DFT results

Calculations on TiHfO4 (Cmmm) with revTPSS yield a mean atomic volume of 11.6 Å³/atom.
Calculations on MgZnO2 (P3m1) with DFT (PBEsol) yield a bulk modulus B0 of 131 GPa.
Measurements on FeNi (P4/mmm) find a volume of 11.49 Å³/atom (diffraction). Calculations on FeNi (Pmmn) with EAM (force field) yield a mean atomic volume of 11.3 Å³/atom.
Calculations on CsTiBr3 (P63/mmc) ((0001)-plane biaxial strain: +3%, cell clamped out of plane) with PW91 (remark: doubtful: the k-mesh, or the interpolation on it, may be too coarse) yield a maximum local spin moment of 1.250 Bohr magnetons.
With EAM (force field), we obtain for Fe4Co3Pt (Im-3m) a softest optical mode frequency at q = 0 (negative if unstable) of 80.89 cm⁻¹.
Calculations on MnPtNi6 (P4/mmm) (under uniaxial strain of +1% in the [110] direction) with MACE-MPA-0 (machine-learned potential) yield a mean atomic volume of 11.9 Å³/atom.
Calculations on GaAlB2N4 (Cm) with GW (G₀W₀@PBE) yield a calculated Eg (direct) of 5.528 eV.
Calculations on Pb2SbNbO6 (Amm2) (+1.6% isotropic strain within the (001) plane) with DFT (PBE) yield a calculated Eg of 1.79 eV.
With DFT (PBEsol), we obtain for Pd2Au3Cu2Si3 (P2/m) (under uniaxial strain of +1.6% in the [010] direction) (remark: doubtful: the k-mesh, or the interpolation on it, may be too coarse) a density of states within about 0.2 eV of the Fermi energy of 0.322 states/eV per atom.
With PET-OMat-S (machine-learned potential), we obtain for rutile-type SiO2 (P = 4 GPa) an enthalpy relative to the P41212 phase of 46.27 meV per atom.
Calculations on marcasite-type RuSb2 (Pnnm) (+2% isotropic strain within the (001) plane) with PET-OMat-S+D3(BJ) (machine-learned potential) yield a strain energy per atom of 16.58 meV per atom and a mean in-plane normal stress in the tension-positive convention of 5.987 GPa.
With Stillinger-Weber (force field), we obtain for Hg4TeSe3 (P-43m) ((001)-plane biaxial strain: +3%, cell clamped out of plane) a strain energy per atom of 16.83 meV per atom and a mean in-plane normal stress in the tension-positive convention of 2.889 GPa.
Calculations on PbAl2TiO6 (P4/mmm) (P = 10 GPa) with RPBE yield a calculated Eg of 0.48 eV.
Calculations on HfSi5N8 (I-4) with r2SCAN meta-GGA (remark: doubtful) yield a hole conductivity effective mass (directional harmonic mean) of 1.881 m0.
In the lab, unstrained MgSiO3 (Pbca) shows a volume of 10.39 Å³/atom (diffraction). With r2SCAN meta-GGA, we obtain for high-temperature clinoenstatite (MgSiO3) (C2/c) (+1.5% biaxial strain in the (001) plane) a mean atomic volume of 10.9 Å³/atom.
Measurements on TlPbI3 (Cmcm) find a volume of 40.81 Å³/atom (diffraction). Calculations on TlPbI3 (Pm-3m) with DFT (PBE) yield a mean atomic volume of 51.0 Å³/atom.
With HSE06 hybrid DFT, we obtain for ScLuAl2O6 (P21/c) (P = 12 GPa) a calculated Eg of 4.92 eV.
Calculations on Al3PAs2 (P3m1) with GFN1-xTB (tight binding) yield a softest optical mode frequency at q = 0 (negative if unstable) of 45.72 cm⁻¹.
As measured, Ga2S3 (monoclinic, Cc) at ambient pressure has a band gap of 3.05 eV (single crystal, 300 K, thermoreflectance). With HSE06@PBE, we obtain for Ga2S3 (Imm2) (at 2 GPa) a calculated Eg (direct) of 2.864 eV.
Calculations on AgIn4AuSn4 (C2) (+0.8% isotropic strain within the (010) plane) with DFT (PBEsol) (remark: doubtful) yield a density of states within about 0.2 eV of the Fermi energy of 0.461 states/eV per atom and a strain energy per atom of 0.586 meV per atom.
Calculations on Sn2SiGeO8 (Pmmm) with r2SCAN meta-GGA yield an electron effective mass of 0.26 m0.
Calculations on Si2C (P3m1) (P = 4 GPa) with DFT-LDA yield a density of states within about 0.4 eV of the Fermi energy of 0.149 states/eV per atom.
Calculations on ScCo6InN2 (P4/mmm) (-2% isotropic strain within the (001) plane) with DFT (PBEsol) yield a calculated Eg of 0.00 eV.
Calculations on NaBiS2 (I41/amd) (+3% biaxial strain in the (001) plane, other dimensions held) with r2SCAN meta-GGA yield an electron effective mass of 0.17 m0.
With DFT (PBEsol), we obtain for SnGeSi2O8 (Imm2) (+2% biaxial strain in the (001) plane) an a-axis lattice constant of 6.286 Å, a unit-cell parameter b of 6.441 Å, a unit-cell edge length c of 5.697 Å, a D_calc of 5.406 g/cc, an avg. NN distance rNN of 1.806 Å and a smallest first-neighbour distance of oxygen of 1.755 Å.
With MACE-MPA-0 (machine-learned potential), we obtain for zinc-blende SiGe a Hill shear modulus of 42.90 GPa, an E_Hill of 108.1 GPa, a stiffness matrix element C11 of 115.4 GPa, a stiffness matrix element C12 of 55.10 GPa and a stiffness matrix element C44 of 54.33 GPa.
Calculations on MgZnGa4O8 (F-43m) (same cell size and shape as MgZnAl4O8) with DFT (PBEsol) yield an avg. NN distance rNN of 1.910 Å and an average Ga-site bond length (6 nearest neighbors) of 1.948 Å.
With PBE+D3(BJ), we obtain for W2NbReS8 (P3m1) a mean atomic volume of 17.5 Å³/atom.
With MACE-MPA-0 (machine-learned potential), we obtain for SrPbTi2O6 (Pmm2) (+1.6% isotropic strain within the (100) plane) a mean atomic volume of 13.1 Å³/atom.
Calculations on RuCo2PtSi8 (R3m) with PET-OMat-S (machine-learned potential) yield an E_f of -0.41 eV atom⁻¹.
Calculations on Li4CaMgSi2 (R3m) ((0001)-plane biaxial strain: +2%, cell clamped out of plane) with DFT (PBEsol) yield a density of states within about 0.2 eV of the Fermi energy of 0.141 states/eV per atom, a strain energy per atom of 3.878 meV per atom and a mean in-plane normal stress in the tension-positive convention of 1.843 GPa.
Calculations on V3Ir (Pm-3n) (same cell size and shape as Ti3Ir) with DFT (PBE) (remark: without LO-TO splitting) yield a top zone-centre optical mode of 253 cm⁻¹.